Computed values

We ran HSE on U5Y9O28 (P-1) (remark: the magnetic order is undecided) and found that its largest atomic moment is 0.86 μB and its magnetisation is 0.02 T.

When TiCoO3 (R-3) is measured, the ordered moment is 3.08 μB (ilmenite, for Co, 1.5 K, neutron powder diffraction). We ran r²SCAN+U on ilmenite TiCoO3 and found that its largest atomic moment is 2.59 μB, its magnetisation is 0.00 T and its lead of parallel spins over the best other order is -3 meV per magnetic atom.

When TiMo3Mn2B4 (Amm2) is calculated with r²SCAN, the largest atomic moment is 2.64 μB, the magnetisation is 0.00 T, the size of the spin polarisation at Fermi level is 0.00 % and the lead of parallel spins over the best other order is -5 meV per magnetic atom.

We ran r²SCAN+U on Cr2PbTeO8 (Cmmm) and found that its largest atomic moment is 2.44 μB, its magnetisation is 0.00 T and its lead of parallel spins over the best other order is -9 meV per magnetic atom.

We ran r²SCAN+U on Mg2NiO3 (C2/m) and found that its largest atomic moment is 1.69 μB, its magnetisation is 0.00 T and its lead of parallel spins over the best other order is -2 meV per magnetic atom.

We ran r²SCAN+rVV10 on Sr2Ga (Pnma) and found that its largest atomic moment is 0.11 μB, its magnetisation is 0.00 T, its size of the spin polarisation at Fermi level is 0.00 % and its lead of parallel spins over the best other order is -10 meV per magnetic atom.

When Y2LiSi2 (P4/mbm) is calculated with r²SCAN, the largest atomic moment is 0.09 μB, the magnetisation is 0.08 T and the size of the spin polarisation at Fermi level is 36 %.

We ran r²SCAN+D4 on NbTe5 (Cmcm) and found that its largest atomic moment is 0.51 μB, its magnetisation is 0.00 T, its size of the spin polarisation at Fermi level is 0.00 % and its lead of parallel spins over the best other order is -10 meV per magnetic atom.

When Mn2B3 (Cmcm) is calculated with r²SCAN (remark: the magnetic order is undecided), the largest atomic moment is 2.79 μB, the magnetisation is 0.00 T, the size of the spin polarisation at Fermi level is 0.00 % and the lead of parallel spins over the best other order is -4 meV per magnetic atom.

We ran r²SCAN on VW2MnB4 (Pmm2) and found that its largest atomic moment is 2.57 μB, its magnetisation is 0.41 T, its size of the spin polarisation at Fermi level is 8 % and its lead of parallel spins over the best other order is 6 meV per magnetic atom.

When Al2CrTi3 (P-3m1) is calculated with r²SCAN, the largest atomic moment is 2.63 μB, the magnetisation is 0.00 T and the lead of parallel spins over the best other order is -138 meV per magnetic atom.

When Mn2SiO4 (Pnma) is measured, the ordered moment is 5 μB (orthorhombic, for Mn, 4.2 K). When alpha-Mn2SiO4 is calculated with r²SCAN+U, the largest atomic moment is 4.26 μB, the magnetisation is 0.00 T and the lead of parallel spins over the best other order is -23 meV per magnetic atom.

When ScVO3 (Ibca) is calculated with r²SCAN+U (remark: the magnetic order is undecided), the largest atomic moment is 1.56 μB, the magnetisation is 0.42 T and the lead of parallel spins over the best other order is 0.0 meV per magnetic atom.

Measurements on Lu2V2O7 (Fd-3m) find an ordered moment of 0.95 μB (powder, for V, 5 K, SQUID saturation moment per V) and a net moment of 0.176 μB/atom (at 5 K, by magnetisation measurements, on a polycrystal). When pyrochlore Lu2V2O7 (Fd-3m) is calculated with HSE, the largest atomic moment is 0.82 μB, the magnetisation is 0.19 T and the lead of parallel spins over the best other order is 5 meV per magnetic atom.

We ran r²SCAN+rVV10 on mu-Ni7Ta6 and found that its largest atomic moment is 0.50 μB, its magnetisation is 0.00 T, its size of the spin polarisation at Fermi level is 0.00 % and its lead of parallel spins over the best other order is -4 meV per magnetic atom.

We ran r²SCAN on Gd4NaS5 (I4/m) and found that its largest atomic moment is 7.03 μB, its magnetisation is 0.00 T, its size of the spin polarisation at Fermi level is 0.00 % and its lead of parallel spins over the best other order is -33 meV per magnetic atom.

We ran r²SCAN on Ir4Mg3U (P4/mmm) and found that its largest atomic moment is 0.71 μB, its magnetisation is 0.05 T, its size of the spin polarisation at Fermi level is 28 % and its lead of parallel spins over the best other order is 16 meV per magnetic atom.

We ran r²SCAN on V3Zn (Pm-3n) and found that its largest atomic moment is 1.18 μB, its magnetisation is 0.00 T, its size of the spin polarisation at Fermi level is 0.00 % and its lead of parallel spins over the best other order is -19 meV per magnetic atom.

Experimentally, Mo3Ni2O8 (P63mc) has an ordered moment of 1.47 μB (hexagonal, polar honeycomb M2Mo3O8 type, single crystal, for Ni, 2 K, single-crystal neutron diffraction). We ran r²SCAN+U on Mo3Ni2O8 (P63mc) (remark: the magnetic order is undecided) and found that its largest atomic moment is 1.70 μB, its magnetisation is 0.33 T and its lead of parallel spins over the best other order is -1 meV per magnetic atom.

We ran r²SCAN on ReV3 (Fm-3m) (remark: the magnetic order is undecided) and found that its largest atomic moment is 0.15 μB, its magnetisation is 0.04 T, its size of the spin polarisation at Fermi level is 10 % and its lead of parallel spins over the best other order is 0.0 meV per magnetic atom.

We ran r²SCAN on Al2GaMn (I4/mmm) and found that its largest atomic moment is 3.19 μB, its magnetisation is 0.00 T, its size of the spin polarisation at Fermi level is 0.00 % and its lead of parallel spins over the best other order is -95 meV per magnetic atom.

We ran r²SCAN on VFeLaCaO6 (Pc) (remark: the magnetic order is undecided) and found that its largest atomic moment is 3.78 μB, its magnetisation is 0.41 T, its size of the spin polarisation at Fermi level is 100 % and its lead of parallel spins over the best other order is -86 meV per magnetic atom.

When VOF (Pmn21) is calculated with r²SCAN+U, the largest atomic moment is 1.54 μB, the magnetisation is 0.71 T and the lead of parallel spins over the best other order is 22 meV per magnetic atom.

We ran r²SCAN+U on TaCuO3F (P-1) and found that its largest atomic moment is 0.75 μB, its magnetisation is 0.00 T and its lead of parallel spins over the best other order is -4 meV per magnetic atom.

We ran r²SCAN on Pd4KF12 (Im-3) and found that its largest atomic moment is 0.71 μB, its magnetisation is 0.00 T, its size of the spin polarisation at Fermi level is 0.00 % and its lead of parallel spins over the best other order is -13 meV per magnetic atom.

We ran r²SCAN on CoNd5Te2 (Pbam) (remark: 4f moments left out) and found that its largest atomic moment is 1.13 μB, its magnetisation is 0.00 T, its size of the spin polarisation at Fermi level is 0.00 % and its lead of parallel spins over the best other order is -10 meV per magnetic atom.

When AgZn3V4O12 (R-3) is calculated with r²SCAN+U (remark: the magnetic order is undecided), the largest atomic moment is 0.81 μB, the magnetisation is 0.18 T and the lead of parallel spins over the best other order is 0.0 meV per magnetic atom.

We ran r²SCAN on Fe5Al4Si (C2/m) and found that its largest atomic moment is 2.00 μB, its magnetisation is 0.00 T, its size of the spin polarisation at Fermi level is 0.00 % and its lead of parallel spins over the best other order is -187 meV per magnetic atom.

We ran r²SCAN on Fe6TbGe6 (Immm) (remark: 4f moments left out) and found that its largest atomic moment is 2.55 μB, its magnetisation is 0.00 T, its size of the spin polarisation at Fermi level is 0.00 % and its lead of parallel spins over the best other order is -5 meV per magnetic atom.

Experiment gives CrB2 (hexagonal C32 (AlB2-type), P6/mmm) an ordered moment of 0.5 μB (single crystal, for Cr, neutron scattering). When CrB2 (R-3m) is calculated with r²SCAN (remark: the magnetic order is undecided), the largest atomic moment is 0.27 μB, the magnetisation is 0.00 T, the size of the spin polarisation at Fermi level is 0.00 % and the lead of parallel spins over the best other order is -1 meV per magnetic atom.

Experiment gives BiNiO3 (P-1) an ordered moment of 1.76 μB (for Ni, 5 K, neutron powder diffraction). We ran r²SCAN+U on BiNiO3 (P-1) and found that its largest atomic moment is 1.66 μB, its magnetisation is 0.00 T and its lead of parallel spins over the best other order is -57 meV per magnetic atom.

When TaFeCaSrO6 (P21) is calculated with r²SCAN, the largest atomic moment is 3.92 μB, the magnetisation is 0.00 T and the lead of parallel spins over the best other order is -28 meV per magnetic atom.